Calculated properties

formula	symmetry	system	method	computed band gap Eg [eV]	experimental value
SnSSe	P21/m	sheet, 2 layers	HSE06+D3(BJ)	1.48	SnSSe (alloy, P-3m1): band gap = 1.59 eV (nanostructure, diffuse reflectance)
Mg4TeSe3	P-43m	-	HSE06@PBE	2.89	-
In6TeSSe4	Cm	-	LDA	0.20	-
HfPtS2Se2	Pm	2D sheet, 1 layer	rev-vdW-DF2	0.51	-